Crystal  Space group  System  Method  Remark  Result  experimental value
trigonal CaZn2P2  P-3m1, trigonal  under uniaxial strain of -3% in the [0001] direction  DFT-r2SCAN  -  directionally averaged hole effective mass (harmonic mean) 0.271 m₀; strain energy 6.478 meV per atom; uniaxial stress σ (positive in tension) -3.792 GPa  -
B2 HfOs  -  -  DFT-PBEsol  without LO-TO splitting  highest phonon wavenumber at q = 0 (without LO–TO splitting) 158 cm-1  -
vacancy-ordered double perovskite Rb2SnCl6  Fm-3m, cubic  at a pressure of 1.5 GPa  DFT (LDA)  -  calculated E_g (direct) 2.155 eV  Rb2SnCl6 (Fm-3m) at ambient pressure: optical gap 4.42 eV (powder, diffuse reflectance)
trigonal Pt2Cu3  P-3m1, trigonal  -  EAM (force field)  -  K_0 152 GPa  -
zinc-blende ZnS  F-43m, cubic  -  GW (G0W0@PBE)  -  calculated bandgap 3.36 eV  band gap 3.8 eV (cubic, single crystal)
LiBC  P63/mmc  -  DFT-r2SCAN  -  calculated bandgap 1.09 eV  -
NiAs-type RhTe  -  -  DFT-PBEsol  doubtful  average Fermi velocity 4.735 10⁵ m/s  -
antifluorite Na2Se  Fm-3m  -  GW (G0W0@PBEsol)  -  calculated bandgap 3.63 eV  -
tetragonal ordered Zn0.5Hg0.5S  P-4m2, tetragonal  -  DFT-PBEsol  -  density 6.186 g/cm^3; average nearest-neighbour interatomic distance 2.387 Å; mean nearest-neighbour (NN) distance of zinc for a coordination number of 4 2.338 Å; mean nearest-neighbour (NN) distance of mercury for a coordination number of 4 2.534 Å  -
tetragonal InAl2P2As  I-4m2, tetragonal  -  PET-OMAD-S (machine-learned potential)  -  Hill-averaged shear modulus G_H 34.42 GPa; modulus of elasticity (Hill average) 88.98 GPa; elastic modulus C11 126.8 GPa; elastic modulus C12 32.37 GPa; elastic modulus C13 55.83 GPa; elastic modulus C33 101.1 GPa  -
cubic ZnO  F-43m, cubic  -  DFT-PBEsol  -  elastic modulus C44 64.21 GPa; Poisson's ratio from the Hill-averaged bulk and shear moduli 0.375; polycrystalline longitudinal sound velocity 5.889 km s⁻¹; polycrystalline shear wave velocity 2.633 km s⁻¹; Debye temperature from elastic constants 388.0 K  ZnO (P63mc): Poisson's ratio 0.358 (single crystal), longitudinal speed of sound 6.4 km/s (300 K), transverse speed of sound 3 km/s, Debye temperature 414 K (calorimetric, T→0 limit from published cryogenic heat capacities)
NaInSe2  R-3m  -1.2% biaxial strain in the (0001) plane  PBE+D3(BJ)+SOC  -  calculated bandgap 1.06 eV  -
antifluorite Na2S  -  (110) plane strained biaxially by +3%, remaining dimensions unchanged  PBE0@PBE  -  calculated bandgap 3.94 eV  -
cubic CoSe2  Pa-3  -  DFT-PBEsol  -  electronic DOS in a window of about ±0.4 eV centered on the Fermi energy 0.716 states/eV per atom; Hill-averaged shear modulus G_H 81.34 GPa; modulus of elasticity (Hill average) 201.8 GPa; elastic modulus C11 268.5 GPa; elastic modulus C12 60.11 GPa; elastic modulus C44 68.86 GPa  -
cubic ZrPtGe  F-43m, cubic  under uniaxial strain of -2% in the [110] direction  DFT-PBEsol  -  Hill-averaged shear modulus G_H 65.29 GPa; modulus of elasticity (Hill average) 172.9 GPa; strain energy 4.349 meV per atom; uniaxial stress σ (positive in tension) -3.534 GPa; Poisson's ratio from the Hill-averaged bulk and shear moduli 0.324  -
tetragonal HfTi2C3  I4/mmm, tetragonal  -  DFT-PBEsol  -  elastic modulus C33 547.4 GPa; elastic modulus C44 166.2 GPa; direction-averaged ω_p 2.905 eV; ab-plane unscreened plasma frequency 2.764 eV; c-axis unscreened plasma energy 3.169 eV; product of resistivity and electron mean free path, averaged over directions 32.80 10⁻¹⁶ Ω m²  -